Computed values

When trigonal Sc2GeTe in P3m1, #156 (P3m1 chemical order, 25% hetero-pairs) is calculated with MACE-MPA-0 (machine-learned potential), the volume per atom is 24 Å³/atom.
We ran HSE06 hybrid DFT on tetragonal CsCaBi in P4/nmm, #129 (3 GPa) and found that its volume per atom is 40 Å³/atom.
We ran PET-OMat-S (machine-learned potential) on MnCoPd2Ni2 in P2/m (+0.75% uniaxial strain along [010]) and found that its volume per atom is 13 Å³/atom.
We ran DFT (PBEsol) on trigonal ScHf3C2Te2 in P-3m1, #164 (P-3m1 chemical order, 17% hetero-pairs) and found that its volume per atom is 17 Å³/atom.
When rhombohedral IrInF6 in R-3m, #166 is calculated with HSE06 hybrid DFT, the volume per atom is 20 Å³/atom.
We ran revTPSS on cubic CrMn2Ni in Fm-3m, #225 (remark: doubtful) and found that its volume per atom is 11 Å³/atom.
We ran rev-vdW-DF2 on trigonal Ta2MoS4Se2 in P3m1, #156 and found that its volume per atom is 20 Å³/atom.
When rhombohedral SrBi2S4 in R-3m, #166 is calculated with r2SCAN+D3(BJ), the volume per atom is 26 Å³/atom.
We ran r2SCAN meta-GGA on rhombohedral Sn2Cd3S3Se2 in R3m, #160 and found that its volume per atom is 30 Å³/atom.
When Ti2Ge in I4/mcm is calculated with DFT (PBEsol), the volume per atom is 16 Å³/atom.
When Ca2YSe3 in P-3m1 is calculated with r2SCAN meta-GGA, the volume per atom is 25 Å³/atom.
When monoclinic C5FeSe5 in C2/c, #15 is calculated with rVV10, the volume per atom is 24 Å³/atom.
When tetragonal La2HfRh4Ge3 in P-4m2, #115 (under biaxial strain of +2% in the (100) plane) is calculated with MACE-MPA-0 (machine-learned potential), the volume per atom is 20 Å³/atom.
When rhombohedral Sc3Ga2Al2N7 in R3m, #160 is calculated with DFT (PBEsol), the volume per atom is 10 Å³/atom.
When tetragonal Cu5Cd2Al in I4/mmm, #139 is calculated with vdW-DF3-opt2, the volume per atom is 14 Å³/atom.
When orthorhombic dicobalt boride in Fddd, #70 (FM state) is calculated with r2SCAN meta-GGA, the volume per atom is 9 Å³/atom. Experimentally, Co2B (I4/mcm) has a volume of 8.85 Å³/atom (diffraction).